{"formula": "rhombohedral Sr2PdSe", "sg": "R-3m", "xc": "DFT (PBEsol)", "remark": "doubtful", "static k value": 18}
{"formula": "CsCl-type ammonium chloride", "sg": "P-43m", "xc": "r2SCAN+D4", "static k value": 6, "lab value": "NH4Cl (solid, Pm-3m): static permittivity 7.22"}
{"formula": "hexagonal potassium dichloroiodate(I)", "sg": "P6_3/mmc", "xc": "DFT (PBEsol)", "static k value": 6}
{"formula": "cubic BeMg3S4", "sg": "P-43m", "xc": "DFT (r2SCAN)", "static k value": 7}
{"formula": "orthorhombic ordered Mg0.25Zn0.75F2", "sg": "Immm", "xc": "DFT (r2SCAN)", "static k value": 7}
{"formula": "orthorhombic K2MgH3F", "sg": "Immm", "case": "at 3 GPa", "xc": "DFT (PBEsol)", "static k value": 7}
{"formula": "rhombohedral NaLuPoTe", "sg": "R3m", "case": "1/1 superlattice", "xc": "DFT (PBEsol)", "static k value": 17}
{"formula": "orthorhombic ordered ZnS0.4Se0.4Te0.2", "sg": "Imm2", "xc": "DFT (PBEsol)", "remark": "doubtful", "static k value": 10}
{"formula": "monoclinic CsKSe", "sg": "C2/m", "case": "cell parameters taken from CsTlSe", "xc": "DFT (r2SCAN)", "static k value": 6}
{"formula": "monoclinic BeAlSiPN2", "sg": "Cc", "xc": "DFT (PBEsol)", "static k value": 12}
{"formula": "trigonal Ba2SH2", "sg": "P-3m1", "case": "at 1.5 GPa", "xc": "DFT (PBEsol)", "static k value": 10}
{"formula": "rhombohedral Na2SiSeO6", "sg": "R3", "case": "cell parameters taken from Na2SiTeO6", "xc": "DFT (r2SCAN)", "static k value": 9}
{"formula": "Mg4Zn2S4TeSe", "sg": "Cm", "xc": "DFT (r2SCAN)", "static k value": 8}
{"formula": "rhombohedral ordered LiMg0.5Zn0.5N", "sg": "R3m", "xc": "DFT (PBEsol)", "static k value": 13}
{"formula": "triclinic ZnGa2SeSTe2", "sg": "P1", "case": "-2% equibiaxial strain in (100)", "xc": "DFT (PBEsol)", "remark": "doubtful", "static k value": 12}
{"formula": "cubic caesium borohydride", "sg": "F-43m", "xc": "DFT-LDA", "static k value": 5}
{"formula": "monoclinic Sr2Sc2O5", "sg": "C2/m", "xc": "DFT (PBEsol)", "static k value": 18}
{"formula": "argutite (germania)", "case": "uniaxial strain ∥ [110]: -2%", "xc": "DFT-LDA", "static k value": 13, "lab value": "unstrained GeO2 (P42/mnm): static permittivity 14.5 (single crystal, in the basal plane, infrared reflectance)"}
{"formula": "monoclinic scandium aluminate", "sg": "P2_1/m", "case": "-1.5% equibiaxial strain in (100)", "xc": "DFT (r2SCAN)", "static k value": 9}
{"formula": "rhombohedral YCoH6", "sg": "R-3m", "xc": "DFT (PBEsol)", "static k value": 37}
{"formula": "orthorhombic calcium magnesium oxide", "sg": "Pmmn", "case": "+0.8% equibiaxial strain in (001)", "xc": "r2SCAN+D3(BJ)-ATM", "static k value": 39}
{"formula": "hexagonal LiBeAs", "sg": "P6_3/mmc", "xc": "DFT (PBEsol)", "static k value": 28}
{"formula": "monoclinic ordered Sc1.5Al1.5NO3", "sg": "C2/m", "xc": "DFT (r2SCAN)", "static k value": 14}
{"formula": "tetragonal KHI2", "sg": "I4/mcm", "case": "+3% equibiaxial strain in (001)", "xc": "DFT (PBEsol)", "static k value": 10}